Computed values

tetragonal Ag2InGaTe4 (No. 82) was studied in r²SCAN+rVV10, where its ρ equals 5.94 g/cm3, its signed distance to the hull of all other phases (positive above) equals 1 meV per atom and its atomisation energy per atom equals 3.05 eV per atom.
Within r²SCAN+rVV10, tetragonal HoZnIn5 (No. 123) is found to have an average volume per atom of 23.6 Å³/atom.
Within DFT-r2SCAN, the (210) surface plane of cubic silver(I) fluoride (AgF) (No. 221) is found to have an E_surf of 0.48 J/m^2.
rhombohedral MgCrF6 (No. 148) was studied in r²SCAN+U, where its average volume per atom equals 12.0 Å³/atom. Experimentally, MgCrF6 (R-3) has a volume of 12.29 Å³/atom (diffraction).
Within G₀W₀@r²SCAN, BaPdGe (P213) is found to have a G0W0 quasiparticle lifetime of electrons 2 eV above the Fermi level of 6.2 fs, a G0W0 electron inelastic scattering length at 2 eV of 2.0 nm, a G0W0 electron inelastic scattering length at 5 eV of 0.5 nm, a G0W0 hole lifetime at 2 eV of 5.2 fs and a hole IMFP at 2 eV (G0W0) of 1.1 nm.
Within derived from displacements and Berry phases for the dielectric response (r²SCAN), rhombohedral manganese carbodiimide (MnCN2) (No. 166) is found to have a frequency of the softest polar mode of 209 1/cm.
The (312) surface plane of tetragonal iron digermanide (FeGe2) (No. 140) was studied in DFT-r2SCAN, where its work function φ equals 4.41 eV.
ZnGeAsP (I212121) was studied in strained cells' levels (r²SCAN, without spin-orbit coupling), where its deformation potential constant for holes equals 1.8 eV.
monoclinic Li2Sr2Zn (No. 15) was studied in r²SCAN+rVV10, where its magnetic moment per atom equals 0.00 μB per atom.
Within DFT-r2SCAN, wurtzite gallium nitride (No. 186) is found to have a formation enthalpy of -0.63 eV per atom. As measured, it has a formation enthalpy of -130 kJ/mol (a quantity whose measured values have been debated).
Within r²SCAN, for the best-conducting or the mean polarisation, La2IrCu (P21/m) (remark: above a zero of ε1 at 1.81 eV that is too damped to count) is found to have a lowest plasmon energy (best-conducting or mean polarization) of 12.01 eV.
Within r²SCAN, with independent particles, orthorhombic MnPd6Zn5 (No. 65) is found to have an imaginary refractive index k of the film at 193 nm of 1.61, a film refractive index at 193 nm of 1.41 and a layer thickness d (OD = 3, λ = 193 nm) of 68 nm.
Within DFT-r2SCAN, the (10-1) surface plane of monoclinic Mn3Fe3(PO4)4 (No. 4) is found to have an E_surf of 0.66 J/m^2.
orthorhombic YAgIn2 (No. 63) was studied in DFT-r2SCAN, where its average volume per atom equals 23.2 Å³/atom.
tetragonal Be2GeSiP4 (No. 82) was studied in DFT-r2SCAN, where its average volume per atom equals 17.1 Å³/atom.
NaCl-type thorium mononitride was studied in the RPA on formation and cohesion (on r²SCAN's orbitals), where its formation energy E_f at the RPA level equals -1.50 eV per atom. In the lab, it shows a formation enthalpy of -379 kJ/mol (298.15 K, derived from the decomposition pressure of Th3N4).
Within r²SCAN+U, monoclinic BaGa2O(PO4)2 (No. 5) is found to have a κph,a (300 K, r2SCAN+U BTE) of 3.35 W/m·K, a κ_lat,b (300 K, BTE, r²SCAN+U) of 2.15 W/m·K, a κL along c at 300 K (r2SCAN+U, phonon BTE) of 0.97 W/m·K, a phonon thermal conductivity κph in the direction where it is highest, from the Boltzmann equation with r2SCAN+U at 300 K of 3.36 W/m·K, a phonon mean free path at 50% cumulative lattice thermal conductivity at 300 K (BTE, r2SCAN+U) of 9.7 nm and an average lattice thermal conductivity of the isotopically pure crystal at 300 K (BTE, r2SCAN+U) of 2.15 W/m·K.
The (110) surface plane of tetragonal La5AsS4 (No. 139) was studied in DFT-r2SCAN, where its E_surf equals 0.64 J/m^2.
tetragonal AgCuHgGeS4 (No. 82) was studied in r²SCAN+rVV10, where its G equals 20 GPa and its elastic modulus (E) equals 56 GPa.
Within r²SCAN0, AgIrF7 (Pnma) is found to have a calculated Eg^dir of 3.13 eV, a ρ of 5.16 g/cm3 and a signed distance to the hull of all other phases (positive above) of -7 meV per atom.
tetragonal thorium nitride bromide (ThNBr) (No. 129) was studied in DFT-r2SCAN, where its ρ equals 8.02 g/cm3, its signed distance to the hull of all other phases (positive above) equals -332 meV per atom and its atomisation energy per atom equals 6.26 eV per atom.
rhombohedral potassium tetracyanocuprate(I) (K3Cu(CN)4) (No. 161) was studied in DD-RSH-CAM with spin-orbit coupling, where its calculated Eg^dir − Eg (DD-RSH-CAM) equals 0.00 eV.
monoclinic Rh3Ge5 (No. 14) (start: HSE06) was studied in GW (G₀W₀@HSE06), where its calculated band gap Eg equals 0.40 eV.
orthorhombic NbIrGe (No. 62) was studied in r²SCAN, for the best-conducting or the mean polarisation (remark: above a zero of ε1 at 0.19 eV that is too damped to count), where its lowest plasmon energy (best-conducting or mean polarization) equals 22.43 eV.